Calculated properties

Formula  Symmetry  Case  experimental value  Functional  Remark  Mean atomic volume [Å3/atom]
tantala (Ta2O5)  Pbam  under uniaxial strain of -1% in the [100] direction  unstrained Ta2O5 (Pmmm): volume 12.73 Å³/atom (diffraction)  PBEsol  -  17.3
ZnSr4  I4/mmm  -  -  LDA  -  36.6
NbZnAgO4  I-4  +1.5% biaxial strain parallel to (001)  -  r2SCAN  -  16.6
C10H6Te2  P-1  -  volume 13.11 Å³/atom (298 K, diffraction)  rVV10  -  12.6
RbTe  P-62m  -  -  CHGNet 0.3.0 (machine-learned potential)  -  49.4
HgAg4Ge2Te7  Cc  -  -  r2SCAN  -  31.7
Pd3Ni5  P4/mmm  -  -  BEEF-vdW  -  12.9
Nb3SnS6  P6322  -  -  BEEF-vdW  -  21.7
Zr4MoHfN6  Pm  under uniaxial strain of +2.4% in the [001] direction  -  PBEsol  -  11.5
Ca2MnSe3  Cmcm  spins alternating (001) planes  -  PBEsol  -  24.2
GdNiO2  P4/mmm  -  -  mBEEF  -  12.0
Sn3Ag6In2Sr4Ge5  Fmm2  -  -  PBEsol  -  23.0
GeSi7  Cm  -  -  Tersoff (force field)  -  20.3
AlRh6Zr  P4/mmm  +2% biaxial strain parallel to (001)  -  SevenNet-0 (machine-learned potential)  -  15.0
iron antimonate (FeSbO4)  I41/a  at 6 GPa  -  r2SCAN+rVV10  -  10.2
In2KAgO2  Cm  -  -  optB88-vdW  doubtful: it relaxed to a cell whose proportions differ from the given one's by over 8%  21.4
PbSi5C3Ge3  P3m1  -  -  PBEsol  -  15.7
K4In4As3P  P1  -  -  PBEsol  -  29.9
Ga2Sc  P6/mmm  -  Ga2Sc (Imma): volume 18.06 Å³/atom (diffraction)  PBEsol  -  17.1
TiLa3O4Cl5  Pnma  -  -  PBEsol  -  18.8
InAu2Sc3  P4/mmm  -  -  LDA  -  19.0
AlZr2B  R-3m  -  -  PBEsol+SOC  -  17.8
Ru4CrV5  P4/mmm  -  -  PBEsol  -  12.9
BaMgPH  P4/nmm  -  -  r2SCAN  -  22.1